Formula & Symmetry & System & Method & Remark & Result & measured \\
\hline
NaMnCl$_4$ & Cmmm, No. 65 & - & PW91 & - & mean density of states in a window of roughly ±0.2 eV centred on E$_F$ 0.243 states/eV per atom; near-E$_F$ spin polarization 100 %; maximum local spin moment 3.653 Bohr magnetons & - \\
YSiGeNbS$_8$ & I$\bar{4}$m2, No. 119 & under biaxial strain of -2% in the (001) plane & DFT-PBE & - & V/N 21.7 Å^3/atom & - \\
GaS & - & sheet, -0.8% uniaxial strain along a shortest lattice vector & SevenNet-l3i5+D3(BJ) (machine-learned potential) & - & E$_{strained}$ − E$_{unstrained}$ 0.330 meV atom⁻¹; in-plane uniaxial stress (+ tensile, − compressive) -0.477 N/m & - \\
GaAlO$_3$ & Cm, No. 8 & under biaxial strain of -1.5% in the (001) plane & DFT-PBEsol & - & hole eff. mass (directional harmonic avg.) 3.089 m_0; E$_{strained}$ − E$_{unstrained}$ 5.105 meV atom⁻¹; mean in-plane stress (negative in compression) -5.127 GPa & - \\
Sn4S5Se3 & Cm & -3% uniaxial strain along [010] & PET-OMAD-S+D3(BJ) (machine-learned potential) & - & E$_{strained}$ − E$_{unstrained}$ 6.698 meV atom⁻¹; stress along the uniaxial loading direction (positive for tension) -3.344 GPa & - \\
Hf4C3Si & P63/mmc & - & PBE+rVV10L & doubtful & mean density of states in a window of roughly ±0.4 eV centred on E$_F$ 0.198 states/eV per atom & - \\
Ni$_3$Cu$_3$Al$_2$ & R3m, No. 160 & pressurized to 3 GPa & DFT-r2SCAN & - & mean density of states in a window of roughly ±0.2 eV centred on E$_F$ 0.481 states/eV per atom & - \\
NiMn$_3$Te$_4$ & C2/m, No. 12 & - & DFT-r2SCAN & - & calculated energy gap 0.00 eV & - \\
Cs2AgCrCl6 & P-3m1 & +2% uniaxial strain along [11-20], other dimensions held & DFT-HSE06 & - & maximum local spin moment 3.015 Bohr magnetons & - \\
MgCdZn$_2$S$_4$ & P3m1, No. 156 & under biaxial strain of +1% in the (0001) plane, other dimensions fixed & HSE06@PBE & - & calculated smallest valence-to-conduction band gap at the same k-point 2.855 eV & - \\
W3MoGeSi7 & Cm & - & PET-OMat-S (machine-learned potential) & - & V/N 13.9 Å^3/atom & - \\
cubic SrRuO3 & Pm-3m & at 5 GPa & DFT-PBEsol & - & magnetic moment 0.27 μB/atom & SrRuO3 (GdFeO3-type orthorhombic perovskite, Pnma) at ambient pressure: saturation moment per atom 0.32 μB (approximate) \\
Ni6SbSe2 & I4mm & - & DFT (LDA) & doubtful & calculated density 8.808 g/cm3 & - \\
sodium carbonate & C2/m, No. 12 & +3% strain applied along the [001] axis & PBE+D3 & - & hole eff. mass (directional harmonic avg.) 2.829 m_0; E$_{strained}$ − E$_{unstrained}$ 1.573 meV atom⁻¹; stress along the uniaxial loading direction (positive for tension) 1.424 GPa & - \\
Ta & Fm-3m & - & DFT (LDA) & - & mean density of states in a window of roughly ±0.2 eV centred on E$_F$ 1.194 states/eV per atom; Fermi-surface average of v$_F$ 5.885 10⁵ m/s & - \\
VRuSb & F-43m & on the lattice of NbRuSb & r2SCAN+SOC & - & bulk modulus 121 GPa & - \\
zircon (ZrSiO$_4$) & - & under biaxial strain of +3% in the (100) plane, other dimensions fixed & DFT-PBE & - & hole eff. mass (directional harmonic avg.) 2.547 m_0; E$_{strained}$ − E$_{unstrained}$ 31.16 meV atom⁻¹; mean in-plane stress (negative in compression) 13.91 GPa & - \\
platinum diselenide & - & 2D sheet, biaxial in-plane strain ε = +4.8% & revPBE & - & CBM depth below vacuum 4.61 eV & - \\
Ag2Y & Fd-3m & - & DFT-PBEsol & - & mean density of states in a window of roughly ±0.2 eV centred on E$_F$ 0.857 states/eV per atom & - \\
In$_6$Ga$_2$Se$_5$S$_3$ & P3m1, No. 156 & +3% [1$\bar{1}$00] uniaxial strain, lateral dimensions fixed & PBE+D3(BJ) & doubtful: the gap is so narrow that the bands may be inverted & CBM effective mass 0.07 m_0 & - \\
ordered Ge$_{0.25}$Si$_{0.75}$ & P$\bar{4}$m2, No. 115 & - & DFT-PBEsol & without LO-TO splitting & highest-frequency Γ mode without LO–TO splitting 486 cm⁻¹ & Ge0.25Si0.75 (diamond-type random alloy, Fd-3m): highest zone-centre phonon 502 cm⁻¹ (film, 300 K, Raman scattering) \\
Ga$_5$AlP$_6$ & Cm, No. 8 & - & DFT-PBEsol & - & calculated energy gap 1.47 eV & - \\
B4SbP3 & P-43m & - & HSE06@PBE & - & calculated energy gap 1.59 eV & - \\
Pb2TiMnO6 & P4/mmm & - & DFT-HSE06 & - & magnetic moment 0.30 μB/atom & - \\